DFT results

| Formula | Symmetry | Functional | Result | experiment |
|---|---|---|---|---|
| chalcopyrite ZnSiAs2 | - | Boltzmann equation in r2SCAN | fraction of the phonon thermal conductivity carried by interband tunneling at 300 K (r2SCAN BTE) 0.71 %; max-to-min anisotropy ratio of the phonon thermal conductivity at 300 K from r²SCAN BTE calculations 1.08; lattice thermal conductivity along the least conductive direction at 300 K (BTE, r2SCAN) 20.80 W/mK; average phonon broadening relative to mode frequency at 300 K from the BTE with the r2SCAN functional 0.46 %; average lattice thermal conductivity at 300 K from the Boltzmann transport equation with r2SCAN 21.98 W/mK | thermal conductivity 14 W/(m K) (300 K) |
| CuGa2AsTe2 | I-4m2 | Boltzmann equation in r2SCAN+rVV10 | fraction of the phonon thermal conductivity carried by interband tunneling at 300 K (r2SCAN BTE) 0.39 %; max-to-min anisotropy ratio of the phonon thermal conductivity at 300 K from r²SCAN BTE calculations 1.63; lattice thermal conductivity along the least conductive direction at 300 K (BTE, r2SCAN) 9.78 W/mK; average phonon broadening relative to mode frequency at 300 K from the BTE with the r2SCAN functional 0.77 %; average lattice thermal conductivity at 300 K from the Boltzmann transport equation with r2SCAN 13.88 W/mK | - |
| monoclinic CaGeSe2 | No. 6 | Boltzmann equation in r2SCAN+rVV10 | fraction of the phonon thermal conductivity carried by interband tunneling at 300 K (r2SCAN BTE) 2.71 %; max-to-min anisotropy ratio of the phonon thermal conductivity at 300 K from r²SCAN BTE calculations 1.47; lattice thermal conductivity along the least conductive direction at 300 K (BTE, r2SCAN) 3.83 W/mK; average phonon broadening relative to mode frequency at 300 K from the BTE with the r2SCAN functional 1.94 %; average lattice thermal conductivity at 300 K from the Boltzmann transport equation with r2SCAN 4.44 W/mK | - |
| orthorhombic MgSn2O5 | No. 63 | Boltzmann equation in r2SCAN | fraction of the phonon thermal conductivity carried by interband tunneling at 300 K (r2SCAN BTE) 3.15 %; max-to-min anisotropy ratio of the phonon thermal conductivity at 300 K from r²SCAN BTE calculations 1.17; lowest directional κ_L at 300 K (r2SCAN) 10.0 W/mK; average phonon broadening relative to mode frequency at 300 K from the BTE with the r2SCAN functional 2.27 %; average lattice thermal conductivity at 300 K from the Boltzmann transport equation with r2SCAN 11.07 W/mK | - |
| tetragonal AgInSnSe4 | No. 82 | Boltzmann equation in r2SCAN+rVV10 | fraction of the phonon thermal conductivity carried by interband tunneling at 300 K (r2SCAN BTE) 2.70 %; max-to-min anisotropy ratio of the phonon thermal conductivity at 300 K from r²SCAN BTE calculations 1.01; lattice thermal conductivity along the least conductive direction at 300 K (BTE, r2SCAN) 2.01 W/mK; average phonon broadening relative to mode frequency at 300 K from the BTE with the r2SCAN functional 1.83 %; average lattice thermal conductivity at 300 K from the Boltzmann transport equation with r2SCAN 2.02 W/mK | AgInSnSe4 (alloy, I-42d): thermal conductivity 0.47 W/(m K) (295 K) |
| wurtsalt ZnZrN2 | - | Boltzmann equation in r2SCAN | fraction of the phonon thermal conductivity carried by interband tunneling at 300 K (r2SCAN BTE) 3.00 %; lattice thermal conductivity anisotropy κ_max/κ_min at 300 K (r2SCAN) 1.12; lowest directional κ_L at 300 K (r2SCAN) 7.34 W/mK; mean relative phonon linewidth at 300 K (r2SCAN) 3.4 %; average lattice thermal conductivity at 300 K from the Boltzmann transport equation with r2SCAN 7.94 W/mK | - |
| chalcopyrite BeSiAs2 | I-42d | Boltzmann equation in r2SCAN+rVV10 | fraction of the phonon thermal conductivity carried by interband tunneling at 300 K (r2SCAN BTE) 0.35 %; max-to-min anisotropy ratio of the phonon thermal conductivity at 300 K from r²SCAN BTE calculations 1.02; lattice thermal conductivity along the least conductive direction at 300 K (BTE, r2SCAN) 126.56 W/mK; average phonon broadening relative to mode frequency at 300 K from the BTE with the r2SCAN functional 0.20 %; average lattice thermal conductivity at 300 K from the Boltzmann transport equation with r2SCAN 127.56 W/mK; orientationally averaged lattice contribution to the thermal conductivity for a crystallite size of 20 nm at 300 K (vdW-corrected r2SCAN) 9.19 W/mK | - |
| cubic Sr6HfO8 | No. 225 | Boltzmann equation in r2SCAN | fraction of the phonon thermal conductivity carried by interband tunneling at 300 K (r2SCAN BTE) 6.78 %; max-to-min anisotropy ratio of the phonon thermal conductivity at 300 K from r²SCAN BTE calculations 1.00; lattice thermal conductivity along the least conductive direction at 300 K (BTE, r2SCAN) 4.83 W/mK; mean relative phonon linewidth at 300 K (r2SCAN) 2.7 %; average κ_L (r2SCAN, 300 K) 4.83 W/mK | - |
| triclinic Ba4VN4 | No. 2 | Boltzmann equation in r2SCAN+rVV10 | fraction of the phonon thermal conductivity carried by interband tunneling at 300 K (r2SCAN BTE) 17.55 %; max-to-min anisotropy ratio of the phonon thermal conductivity at 300 K from r²SCAN BTE calculations 1.46; lattice thermal conductivity along the least conductive direction at 300 K (BTE, r2SCAN) 1.04 W/mK; average phonon broadening relative to mode frequency at 300 K from the BTE with the r2SCAN functional 3.06 %; average lattice thermal conductivity at 300 K from the Boltzmann transport equation with r2SCAN 1.29 W/mK | - |
| monoclinic AgCd2InS4 | No. 8 | Boltzmann equation in r2SCAN+rVV10 | fraction of the phonon thermal conductivity carried by interband tunneling at 300 K (r2SCAN BTE) 9.47 %; max-to-min anisotropy ratio of the phonon thermal conductivity at 300 K from r²SCAN BTE calculations 1.59; lattice thermal conductivity along the least conductive direction at 300 K (BTE, r2SCAN) 0.95 W/mK; average phonon broadening relative to mode frequency at 300 K from the BTE with the r2SCAN functional 3.31 %; average lattice thermal conductivity at 300 K from the Boltzmann transport equation with r2SCAN 1.14 W/mK | - |
| Mg8ZnN6 | P63/mcm | Boltzmann equation in r2SCAN | fraction of the phonon thermal conductivity carried by interband tunneling at 300 K (r2SCAN BTE) 10.83 %; max-to-min anisotropy ratio of the phonon thermal conductivity at 300 K from r²SCAN BTE calculations 1.42; lattice thermal conductivity along the least conductive direction at 300 K (BTE, r2SCAN) 5.95 W/mK; average phonon broadening relative to mode frequency at 300 K from the BTE with the r2SCAN functional 2.73 %; average lattice thermal conductivity at 300 K from the Boltzmann transport equation with r2SCAN 6.77 W/mK | - |
| monoclinic AgSeO4 | No. 15 | Boltzmann equation in r2SCAN | fraction of the phonon thermal conductivity carried by interband tunneling at 300 K (r2SCAN BTE) 9.22 %; mean relative phonon linewidth at 300 K (r2SCAN) 3.6 % | - |
| Sm6Ge3Se14 | P3 | Boltzmann equation in r2SCAN+rVV10 | fraction of the phonon thermal conductivity carried by interband tunneling at 300 K (r2SCAN BTE) 18.81 %; maximum-to-minimum directional phonon thermal conductivity ratio at 300 K from vdW-corrected r²SCAN 1.11; minimum over directions of the lattice thermal conductivity (LTC) at 300 K using r²SCAN with a dispersion correction 1.14 W/mK; mean fractional phonon linewidth ⟨Γ/ω⟩ at T = 300 K from vdW-corrected r²SCAN 2.1 %; average lattice thermal conductivity at 300 K from the Boltzmann transport equation with r2SCAN 1.19 W/mK | - |
| MgAlCrS4 | Imma | Boltzmann equation in r2SCAN+rVV10 | fraction of the phonon thermal conductivity carried by interband tunneling at 300 K (r2SCAN BTE) 2.21 %; average phonon broadening relative to mode frequency at 300 K from the BTE with the r2SCAN functional 0.78 % | - |
| CuAlTe2 | I-42d | Boltzmann equation in r2SCAN | fraction of the phonon thermal conductivity carried by interband tunneling at 300 K (r2SCAN BTE) 1.00 %; max-to-min anisotropy ratio of the phonon thermal conductivity at 300 K from r²SCAN BTE calculations 1.01; lattice thermal conductivity along the least conductive direction at 300 K (BTE, r2SCAN) 9.70 W/mK; average phonon broadening relative to mode frequency at 300 K from the BTE with the r2SCAN functional 1.00 %; average κ_L (r2SCAN, 300 K) 9.8 W/mK | thermal conductivity 0.032 W/(cm K), or 3.2 W/(m K) (chalcopyrite) |
| orthorhombic Cu2ZnSnS4 | No. 31 | Boltzmann equation in r2SCAN | fraction of the phonon thermal conductivity carried by interband tunneling at 300 K (r2SCAN BTE) 2.00 %; max-to-min anisotropy ratio of the phonon thermal conductivity at 300 K from r²SCAN BTE calculations 1.16; lattice thermal conductivity along the least conductive direction at 300 K (BTE, r2SCAN) 8.14 W/mK; average phonon broadening relative to mode frequency at 300 K from the BTE with the r2SCAN functional 2.00 %; average lattice thermal conductivity at 300 K from the Boltzmann transport equation with r2SCAN 8.93 W/mK | Cu2ZnSnS4 (I-4): thermal conductivity 4.72 W/(m K) (300 K) |
| zinc-blende GaP | No. 216 | Boltzmann equation in r2SCAN | fraction of the phonon thermal conductivity carried by interband tunneling at 300 K (r2SCAN BTE) 0.39 %; max-to-min anisotropy ratio of the phonon thermal conductivity at 300 K from r²SCAN BTE calculations 1.00; lattice thermal conductivity along the least conductive direction at 300 K (BTE, r2SCAN) 102.09 W/mK; average phonon broadening relative to mode frequency at 300 K from the BTE with the r2SCAN functional 0.59 %; average κ_L (r2SCAN, 300 K) 102.1 W/mK | thermal conductivity 80 W/(m K) |
| orthorhombic ZnGaON | No. 26 | Boltzmann equation in r2SCAN | fraction of the phonon thermal conductivity carried by interband tunneling at 300 K (r2SCAN BTE) 0.34 %; max-to-min anisotropy ratio of the phonon thermal conductivity at 300 K from r²SCAN BTE calculations 1.34; lattice thermal conductivity along the least conductive direction at 300 K (BTE, r2SCAN) 32.28 W/mK; average phonon broadening relative to mode frequency at 300 K from the BTE with the r2SCAN functional 0.95 %; average κ_L (r2SCAN, 300 K) 38.2 W/mK | - |
| BiTaO4 | P-1 | Boltzmann equation in r2SCAN | fraction of the phonon thermal conductivity carried by interband tunneling at 300 K (r2SCAN BTE) 31.28 %; max-to-min anisotropy ratio of the phonon thermal conductivity at 300 K from r²SCAN BTE calculations 1.34; lattice thermal conductivity along the least conductive direction at 300 K (BTE, r2SCAN) 1.79 W/mK; average phonon broadening relative to mode frequency at 300 K from the BTE with the r2SCAN functional 4.00 %; average κ_L (r2SCAN, 300 K) 2.07 W/mK | - |
| monoclinic ordered Mg0.25Zn0.75O | No. 8 | Boltzmann equation in r2SCAN | fraction of the phonon thermal conductivity carried by interband tunneling at 300 K (r2SCAN BTE) 1.00 %; max-to-min anisotropy ratio of the phonon thermal conductivity at 300 K from r²SCAN BTE calculations 1.22; lattice thermal conductivity along the least conductive direction at 300 K (BTE, r2SCAN) 26.29 W/mK; average phonon broadening relative to mode frequency at 300 K from the BTE with the r2SCAN functional 0.90 %; average lattice thermal conductivity at 300 K from the Boltzmann transport equation with r2SCAN 28.29 W/mK | - |
| tetragonal ordered MgTe0.75Se0.25 | No. 115 | Boltzmann equation in r2SCAN | fraction of the phonon thermal conductivity carried by interband tunneling at 300 K (r2SCAN BTE) 0.53 %; max-to-min anisotropy ratio of the phonon thermal conductivity at 300 K from r²SCAN BTE calculations 1.24; lattice thermal conductivity along the least conductive direction at 300 K (BTE, r2SCAN) 10.08 W/mK; mean relative phonon linewidth at 300 K (r2SCAN) 0.7 %; average lattice thermal conductivity at 300 K from the Boltzmann transport equation with r2SCAN 11.68 W/mK | - |
| HfSiO4 | I41/amd | Boltzmann equation in r2SCAN | fraction of the phonon thermal conductivity carried by interband tunneling at 300 K (r2SCAN BTE) 1.60 %; max-to-min anisotropy ratio of the phonon thermal conductivity at 300 K from r²SCAN BTE calculations 1.15; lattice thermal conductivity along the least conductive direction at 300 K (BTE, r2SCAN) 19.34 W/mK; mean relative phonon linewidth at 300 K (r2SCAN) 1.0 %; average κ_L (r2SCAN, 300 K) 20.31 W/mK | thermal conductivity 13.3 W/(m K) (polycrystal, 97.6% dense, 303 K, laser flash and hot disk) |
| rhombohedral Lu3AlO6 | No. 148 | Boltzmann equation in r2SCAN | fraction of the phonon thermal conductivity carried by interband tunneling at 300 K (r2SCAN BTE) 3.56 %; max-to-min anisotropy ratio of the phonon thermal conductivity at 300 K from r²SCAN BTE calculations 1.13; lattice thermal conductivity along the least conductive direction at 300 K (BTE, r2SCAN) 10.60 W/mK; average phonon broadening relative to mode frequency at 300 K from the BTE with the r2SCAN functional 1.49 %; average κ_L (r2SCAN, 300 K) 11.5 W/mK | - |
| lithium niobate-type MgTiO3 | - | Boltzmann equation in r2SCAN | fraction of the phonon thermal conductivity carried by interband tunneling at 300 K (r2SCAN BTE) 4.00 %; max-to-min anisotropy ratio of the phonon thermal conductivity at 300 K from r²SCAN BTE calculations 1.03; lattice thermal conductivity along the least conductive direction at 300 K (BTE, r2SCAN) 12.26 W/mK; average phonon broadening relative to mode frequency at 300 K from the BTE with the r2SCAN functional 1.30 %; average κ_L (r2SCAN, 300 K) 12.49 W/mK | MgTiO3 (R-3): thermal conductivity 6.7 W/(m K) (ceramic, 298 K, 1.7% porosity) |